crystal & symmetry & case & measured & method & volume [Å³ per atom] \\
\hline
Au3TaSe4 (gold tantalum selenide) & P-43m & - & - & r²SCAN & 28.1 \\
TaWSe2Te2 & P-6m2 & - & - & optB88-vdW & 24.9 \\
Sc3SiTeSe & Imm2 & - & - & HSE06 & 22.0 \\
CrAl2ScN (chromium aluminum scandium nitride) & P4/mmm & - & - & PET-OMat-S (machine-learned potential) & 14.1 \\
BaSrLa2Au8 & Immm & - & - & PBEsol & 24.8 \\
FeAuNi intermetallic & I4mm & - & - & r²SCAN & 13.5 \\
ordered Hf1.5ZrTi0.5Sn & Fmmm & - & - & PBEsol & 20.6 \\
In2Al3AsBi4 & R3m & - & - & LDA & 31.2 \\
InGa2AlN2P2 & Pm & - & - & PET-MAD-S 1.6 (machine-learned potential) & 16.4 \\
CdNa2STe & P3m1 & - & - & SOGGA & 25.4 \\
AlInWO6 (aluminum indium tungsten oxide) & P312 & - & - & LDA & 10.3 \\
ZrNbMoRu intermetallic & F-43m & - & - & HSE06 & 16.7 \\
ZnAl2SnN4 & I-4 & - & - & r²SCAN & 11.8 \\
Ni2CuAl & I4/mmm & -0.5% biaxial strain in the (001) plane & - & PET-OMat-S (machine-learned potential) & 11.5 \\
Ca2MgSnN (calcium magnesium tin nitride) & P4/mmm & - & - & r²SCAN & 21.1 \\
tetragonal PbBaO3 & - & - & PbBaO3 (C2/m): volume = 15.47 Å³/atom (diffraction) & rev-vdW-DF2 & 16.7 \\
TiAuB (titanium gold boride) & Cmcm & - & - & optB88-vdW & 12.8 \\
La3GaO & Pm-3m & - & - & HSE06 & 25.0 \\
HfNiSi2 & P4/nmm & - & - & HSE06 & 14.8 \\
Sc4Ir3 intermetallic & R-3m & - & - & PBEsol & 18.2 \\
LiCd2GaO4 (lithium cadmium gallium oxide) & I-42m & - & - & r²SCAN & 13.5 \\
LaMgGa2Al intermetallic & I-4m2 & - & - & PET-OMat-S (machine-learned potential) & 21.7 \\
In2AsN & P4/mmm & at 8 GPa & - & LDA & 16.4 \\
ordered Al0.25Ga0.75As0.25Sb0.75 & Pmm2 & - & - & optB88-vdW & 28.2 \\